orthorhombic Fe2AlB2 (iron aluminum boride) (space group Cmmm, orthorhombic), (001) biaxial strain, ε = +2.4%; CHGNet 0.3.0 (machine-learned potential); cell volume per atom: 9 Å^3/atom; vs experimental value: unstrained Fe2AlB2 (Cmmm): volume = 9.28 Å³/atom (diffraction)
Ba2Ni3O8 (space group C2/m); BLYP; theoretical E_gap: 0.4 eV